First-principles data

PBEsol run on AgCu2GaS4 (space group #42) finished: volume = 18.8 Å³ per atom
PET-OMAD-S (machine-learned potential) run on Sc2PSe (space group #59) finished: volume = 18.9 Å³ per atom
PBEsol run on Hg4SeTe2S (space group #1) finished: volume = 30.8 Å³ per atom
PBEsol run on alpha″-Fe8N finished: volume = 10.6 Å³ per atom
PET-MAD-S 1.6 (machine-learned potential) run on CaMgAuAl (space group #12) finished: volume = 22.1 Å³ per atom
MACE-MPA-0+D3(BJ) (machine-learned potential) run on In3Al2NP4 (space group #8) finished: volume = 20.9 Å³ per atom
Stillinger-Weber (force field) run on CdZn4S2Te3 (space group #8) finished: volume = 25.8 Å³ per atom
r²SCAN run on Mg2Sc3Ag (space group #123) finished: volume = 22.0 Å³ per atom
HSE06 run on FrYO2 (space group P63/mmc) finished: volume = 19.1 Å³ per atom
PBEsol run on Au8In2SnPbSb4 (space group #65) finished: volume = 22.8 Å³ per atom
r²SCAN+rVV10 run on BaBi2O6 (space group #162) finished: volume = 17.2 Å³ per atom
MACE-MPA-0+D3(BJ) (machine-learned potential) run on KAg3ZrSeS3 (space group R3m) finished: volume = 26.0 Å³ per atom
PET-MAD-S 1.6 (machine-learned potential) run on PdAu2 (space group #166) finished: volume = 16.8 Å³ per atom
PBEsol run on Ti8Ta4Co3Ni (space group I4/mmm) finished: volume = 14.8 Å³ per atom
PET-MAD-S 1.6 (machine-learned potential) run on Y6Al2N (space group #225) finished: volume = 24.7 Å³ per atom
SevenNet-l3i5 (machine-learned potential) run on Sc4CS3 (space group I4/mmm) finished: volume = 16.7 Å³ per atom
r²SCAN run on PtPdSi2 (space group Pmc21) finished: volume = 15.0 Å³ per atom
r²SCAN run on CoSb2O6 (space group P-31m) (remark: not the ground state) finished: volume = 11.5 Å³ per atom [experimental value: CoSb2O6 (P42/mnm): volume 11.14 Å³/atom (diffraction)]
SevenNet-l3i5 (machine-learned potential) run on HfNb4N5 (space group #87) finished: volume = 11.2 Å³ per atom
r²SCAN run on Ba2CN2BrI (space group #1) finished: volume = 29.2 Å³ per atom
PBEsol run on RuB (space group P-6m2) finished: volume = 9.9 Å³ per atom
r²SCAN run on CaNiAl (space group #57) finished: volume = 19.0 Å³ per atom
PET-OMat-S (machine-learned potential) run on PdCoSn4 (space group #123) finished: volume = 21.7 Å³ per atom
r²SCAN+rVV10 run on ScRhCoIn (space group #216) finished: volume = 15.4 Å³ per atom
MACE-MPA-0 (machine-learned potential) run on AlGa3Se3S2 (space group Cm) finished: volume = 21.8 Å³ per atom
r²SCAN run on Sc6AsSe5 (space group C2/m) finished: volume = 20.6 Å³ per atom
rVV10 run on Sn2PtS4Se2 (space group #8) (remark: doubtful: it relaxed to a cell whose proportions differ from the given one's by over 8%) finished: volume = 23.2 Å³ per atom
r²SCAN run on MnN (space group #87) finished: volume = 10.6 Å³ per atom
r²SCAN run on Ag4ZnCdSi2S4Se4 (space group #1) finished: volume = 23.0 Å³ per atom
PET-OMat-S (machine-learned potential) run on Mn3Co7 (space group #123) (remark: not the ground state) finished: volume = 10.8 Å³ per atom
MACE-MPA-0 (machine-learned potential) run on ScIn2GaN4 (space group #8) finished: volume = 11.8 Å³ per atom
r²SCAN+D3(BJ) run on In3GaSe2S2 (space group #6) finished: volume = 26.7 Å³ per atom